Calculated properties

We ran r²SCAN on the potassium scandium niobium oxide KSc₂NbO₆ (space group C2/m, monoclinic) (fixed KY₂NbO₆ cell) (remark: without LO-TO splitting) and found that its highest Γ-point phonon frequency is 767 cm^-1.

We ran GGA-PBEsol on ZrBa₆Te₃Se₅ (space group Fmm2, orthorhombic) (remark: without LO-TO splitting) and found that its highest Γ-point phonon frequency is 172 cm^-1.

When Au₂AgZn intermetallic (space group Pm, monoclinic) is calculated with GGA-PBEsol (remark: without LO-TO splitting), the highest Γ-point phonon frequency is 198 cm^-1.

We ran r²SCAN+D3(BJ)-ATM on Ag2SnF6 (space group P-31m) (remark: without LO-TO splitting) and found that its highest Γ-point phonon frequency is 568 cm^-1.

We ran rVV10 on HfTiSe2Te2 (space group P-3m1) (+1% uniaxial strain along [11-20]) (remark: without LO-TO splitting) and found that its highest Γ-point phonon frequency is 249 cm^-1.

We ran HSE on the cesium silver hydride CsAgH₃ (space group I4/mmm, tetragonal) (remark: without LO-TO splitting) and found that its highest Γ-point phonon frequency is 1822 cm^-1.

We ran GGA-PBEsol on the scandium gallium bismuth sulfide ScGaBi₂S₆ (space group Pm, monoclinic) (remark: without LO-TO splitting) and found that its highest Γ-point phonon frequency is 343 cm^-1.

We ran PET-OMAD-S+D3(BJ) (machine-learned potential) on C₂HgN₂S₂ (space group C2/m, monoclinic) (under 1 GPa) (remark: without LO-TO splitting) and found that its highest Γ-point phonon frequency is 2092 cm^-1. In experiments on C2HgN2S2 (C2/m) at ambient pressure, the highest zone-centre phonon is 2112 cm⁻¹ (Raman spectroscopy).